| Formula | Space group | System | Method | Remark | Calculated band gap [eV] | expt. |
|---|---|---|---|---|---|---|
| MgZr3N4 | I4/mmm | - | HSE06 | - | 0.00 | - |
| Zn3WN4 | I-42m | - | LC-ωPBE | - | 8.39 | Zn3WN4 (Pmn21): band gap = 4.0 eV (powder, diffuse reflectance) |
| Sn<sub>7</sub>Ge<sub>6</sub>Pb<sub>2</sub>Si | Pm | - | HISS | - | 0.00 | - |
| Pt<sub>3</sub>Au<sub>2</sub>Cu | P-3m1 | - | HSEsol | - | 0.00 | - |
| Sr<sub>2</sub>ScO<sub>3</sub>Cl | P4/nmm | - | LDA | - | 3.76 | - |
| Pb2SeTe | P4/nmm | - | HISS | - | 0.89 | PbSe0.5Te0.5 (alloy, Fm-3m): band gap = 0.3 eV (300 K, optical gap) |
| CsSrCl3 | P4/mbm | - | HSE06 | - | 6.67 | - |
| NbTaC<sub>2</sub> | R-3m | - | HSE06 | - | 0.00 | - |
| Ca2SiSe5 | Cm | - | HISS | - | 1.85 | - |
| Mg3Pb2HgS6 | P3m1 | on the lattice of Mg3Cd2HgS6 | B3PW91 | - | 1.93 | - |
| MgCu<sub>2</sub>SnSe<sub>4</sub> | I-4 | shear strain of +1.5% between the [110] and [001] directions | rSCAN | - | 0.24 | - |
| Cd<sub>3</sub>BeSeTe<sub>3</sub> | Pmm2 | fixed Hg<sub>3</sub>BeSeTe<sub>3</sub> cell | HSE06 | - | 1.78 | - |
| Lu<sub>2</sub>SiO<sub>5</sub> | C2/c | - | DD-RSH-CAM | - | 7.93 | Lu2SiO5 (monoclinic C2/c): optical gap = 6.26 eV (single crystal, 298 K, Ce-doped, unoriented plate, linear extrapolation of absorption edge, optical transmission) |
| La3Ga2 | I4/mmm | -3% biaxial strain in the (001) plane | HSEsol | doubtful: it relaxed to a cell whose proportions differ from the given one's by over 8% | 0.00 | - |
| SnCSi | Imm2 | +2.4% biaxial strain in (001), no Poisson relaxation | TM | - | 0.00 | - |
| Zn<sub>2</sub>AlBiO<sub>6</sub> | R3 | - | HSE06 | - | 2.70 | - |
| Ta<sub>5</sub>W<sub>3</sub> | Cmmm | - | HSE06 | - | 0.00 | - |
| Ni2CuGa3 | P-3m1 | - | SCAN | - | 0.00 | - |
| HfTiMnPt | P4mm | - | HSE03 | - | 0.00 | - |
| RuAuBi2O6 | R3 | - | HSEsol | doubtful | 1.26 | - |
| Cu<sub>2</sub>CdSiS<sub>2</sub>Te<sub>2</sub> | C2 | under uniaxial strain of +2% in the [001] direction, other dimensions fixed | HSE06 | - | 1.57 | - |
| tetragonal SrC<sub>2</sub> | I4/mmm | (001) plane strained biaxially by -3% | PBEsol+D3(BJ) | - | 0.97 | - |
| MgTa<sub>2</sub>O<sub>6</sub> | C2/m | - | PBEsol | - | 4.44 | MgTa2O6 (P42/mnm): optical gap = 4.28 eV (at an unstated temperature, from the absorption edge in transmission, on a single crystal) |
| Ni<sub>2</sub>AuCu<sub>3</sub> | P4/mmm | - | HSE06 | - | 0.00 | - |
| InGa<sub>3</sub>AlN<sub>5</sub> | R3m | (0001) plane strained biaxially by -0.8% | rVV10 | - | 0.74 | - |
| K<sub>2</sub>AuAs | Cmcm | - | HSE06 | - | 1.52 | - |
| wurtzite CdS | - | +2% uniaxial strain parallel to [0001] | LC-ωPBE | - | 6.98 | unstrained CdS (hexagonal, P63mc): band gap = 2.42 eV |
| CdHg3ZnS5 | R3m | - | r²SCAN50 | - | 3.34 | - |
| K<sub>2</sub>Pd<sub>2</sub>PtTe<sub>4</sub> | C2/m | - | HSE06 | - | 1.01 | - |
| LiBa2O6I | Fm-3m | - | HSE06 | - | 4.41 | - |
| LaScO<sub>3</sub> | P2<sub>1</sub>/m | - | RS-DDH | - | 6.11 | LaScO3 (Pnma): band gap = 6.0 eV (onset of optical conductivity) |
| GaAl2N3 | P-3m1 | -1% uniaxial strain along [11-20] | PBEsol | - | 2.76 | GaAl2N3 (alloy, P63mc): band gap = 4.87 eV (film, optical transmittance and reflectance) |